{"compound": "trigonal lanthanum(III) oxide (La2O3)", "space_group": "P-3m1, no. 164", "system": "(10-10) biaxial strain, ε = +2.4%", "measured": "unstrained La2O3 (Ia-3): volume = 18.62 Å³/atom (diffraction)", "method": "DFT-LDA", "cell volume per atom [Å^3/atom]": 15.9}
{"compound": "monoclinic Sn2SiS4", "space_group": "P2_1/c, no. 14", "system": "uniaxial [010] strain of +3%", "method": "rev-vdW-DF2", "cell volume per atom [Å^3/atom]": 24.5}
{"compound": "312 MAX phase Ti3C2Ge", "system": "(0001) biaxial strain, ε = +1.5%", "method": "MACE-MPA-0 (machine-learned potential)", "cell volume per atom [Å^3/atom]": 12.6}
{"compound": "orthorhombic Pb3SnTi2O9", "space_group": "Pmm2, no. 25", "system": "(010) biaxial strain, ε = +2.4%", "method": "DFT (PBE)", "cell volume per atom [Å^3/atom]": 15.1}
{"compound": "monoclinic In2GaAlN4", "space_group": "Pm, no. 6", "method": "DFT (PBEsol)", "cell volume per atom [Å^3/atom]": 13.1}
{"compound": "Sc3Ga2N5", "space_group": "I4/mmm", "method": "DFT (PBEsol)", "cell volume per atom [Å^3/atom]": 10.6}
{"compound": "WC-type NbN", "space_group": "P-6m2", "system": "-1.6% biaxial strain in the (0001) plane", "measured": "unstrained NbN (P-6m2): volume = 10.44 Å³/atom (diffraction)", "method": "r2SCAN meta-GGA", "cell volume per atom [Å^3/atom]": 10.6}
{"compound": "hexagonal ferrous sulfide (FeS)", "space_group": "P6_3mc, no. 186", "measured": "FeS (P-62c): volume = 15.09 Å³/atom (diffraction)", "method": "PET-OMat-S (machine-learned potential)", "cell volume per atom [Å^3/atom]": 16.4}
{"compound": "monoclinic TiPtS4", "space_group": "P2/m, no. 10", "method": "PBE+D3(BJ)", "cell volume per atom [Å^3/atom]": 18.2}
{"compound": "hexagonal hafnium mononitride (HfN)", "space_group": "P6_3/mmc, no. 194", "measured": "HfN (Fm-3m): volume = 11.53 Å³/atom (diffraction)", "method": "LAK", "cell volume per atom [Å^3/atom]": 11.8}
{"compound": "orthorhombic Cd3ZnF8", "space_group": "Cmmm, no. 65", "method": "DFT (PBEsol)", "cell volume per atom [Å^3/atom]": 14.4}
{"compound": "monoclinic Ge2SiN4", "space_group": "Pm, no. 6", "method": "PET-OMAD-S+D3(BJ) (machine-learned potential)", "cell volume per atom [Å^3/atom]": 11.6}
{"compound": "GeSi3", "space_group": "P-4m2", "method": "GFN1-xTB (tight binding)", "cell volume per atom [Å^3/atom]": 22.6}
{"compound": "orthorhombic TaCoAl", "space_group": "Cmmm, no. 65", "system": "at 1.5 GPa", "method": "DFT (PBE)", "cell volume per atom [Å^3/atom]": 14.2}
{"compound": "tetragonal AlInGaN3", "space_group": "I4mm, no. 107", "method": "DFT (PBE)", "cell volume per atom [Å^3/atom]": 11.2}
{"compound": "hexagonal rubidium bromide (RbBr)", "space_group": "P6_3/mmc, no. 194", "measured": "RbBr (Fm-3m): volume = 40.65 Å³/atom (diffraction)", "method": "MACE-MPA-0 (machine-learned potential)", "cell volume per atom [Å^3/atom]": 53.1}